First-principles data

| formula | space group | case | method | volume [Å³ per atom] | measured |
|---|---|---|---|---|---|
| CoNi<sub>3</sub>Si<sub>8</sub> | Pm-3m, no. 221 | (001) in-plane biaxial strain of +1.5% | DFT (PBEsol) | 13 | - |
| rutile GeO2 | P42/mnm | - | rigid-ion Morse (force field) | 9 | volume = 9.26 Å³/atom (diffraction) |
| NdGeSi | Imma | -4.5% biaxial strain in the (001) plane | DFT (PBE) | 21 | - |
| YV<sub>3</sub>ZnO<sub>8</sub> | Cc, no. 9 | - | PBE+U | 12 | - |
| PtPdSi | F-43m | -1.5% biaxial strain in the (001) plane | DFT (PBE) | 16 | - |
| Pb<sub>2</sub>SnI<sub>6</sub> | P-3m1, no. 164 | (0001) in-plane biaxial strain of +1.5% | rVV10 | 43 | - |
| SrCeH<sub>6</sub> | R-3m, no. 166 | - | MACE-MPA-0 (machine-learned potential) | 10 | - |
| CaB<sub>6</sub> | Pm-3m, no. 221 | - | CHGNet 0.3.0 (machine-learned potential) | 10 | volume = 10.21 Å³/atom (diffraction) |